Computed values

## monoclinic Na2MgSnS4 [No. 10]
DFT (r2SCAN) results
volume: 20.3 Å³ per atom

## tetragonal Zr2Nb5Zn [No. 123]
phonons alone in PBEsol, at 300 K results
mean free path of electrons at 300 K: 2.4 nm

## I-Cu2WSe4
r2SCAN+D4 results
density: 6.26 g/cm³
energy above competing phases: -11 meV/atom

## cubic TlBa2TaO6 [No. 225]
DFT (r2SCAN) results
electron effective mass: 0.37 electron masses

## rhombohedral ordered InTe0.5Se0.5 [No. 160]
DFT (r2SCAN) results
formation energy: -0.56 eV per atom

## monoclinic La3Ge3I2 [No. 12]
r2SCAN+rVV10 results
highest plasma frequency: 2.65 eV
ratio of the highest to the middle plasma frequency: 2.1

## matlockite PbClF
DFT (r2SCAN) results
remark: without LO-TO splitting
highest zone-center phonon: 293 cm⁻¹

## rhombohedral Ga2S3 [No. 160]
r2SCAN+rVV10 results
volume: 20.0 Å³ per atom
measured: Ga2S3 (Cc): volume = 21.34 Å³/atom (294 K, diffraction)

## hexagonal ScAlO3 [No. 194]
GW (G0W0 from r2SCAN) results
theoretical band gap: 7.09 eV

## orthorhombic IrZn2 [No. 63]
DFT (r2SCAN) results
magnetic moment: 0.00 μB per atom

## ZrNiSiAs [P4/nmm]
DFT (r2SCAN) results
density: 6.73 g/cm³
energy above competing phases: 153 meV/atom
cohesive energy: 5.22 eV/atom
states at Fermi level: 0.55 per eV per atom

## Ta2N3 [P-4m2], wavelength: 633, thickness: 10
DFT-PBEsol results
least plasma energy over polarisations: 2.12 eV
width of the clear window above the lowest plasmon: 0.02 eV
reflectance at 633 nm: 32 %
plasmonic quality −ε1/ε2 at 633 nm: 0.00
lightness L*: 65
redness a*: -1